{"formula": "InBP2", "sg": "R-3m", "xc": "PBEsol", "N(E) within ~0.2 eV of E_F [states/eV per atom]": 0.359, "mean Fermi speed [10⁵ m/s]": 9.599, "isotropically averaged Drude plasma energy [eV]": 8.730, "ħω_p,ab [eV]": 8.382, "c-axis unscreened plasma energy [eV]": 9.386, "ρ_0λ averaged over transport directions [10⁻¹⁶ Ω m²]": 7.492}
{"formula": "Rb", "sg": "Im-3m", "experimental value": "volume 88.70 Å³/atom (90 K, diffraction)", "xc": "r2SCAN", "volume [Å3/atom]": 94.9}
{"formula": "PtAl5", "sg": "P4/mmm, #123", "case": "in the unit cell of NiAl5", "xc": "WC", "N(E) within ~0.2 eV of E_F [states/eV per atom]": 0.361}
{"formula": "TlBiSe2", "sg": "R-3m", "experimental value": "bulk modulus 35.1 GPa (powder, equation of state under pressure)", "xc": "PBEsol", "B_0 [GPa]": 43}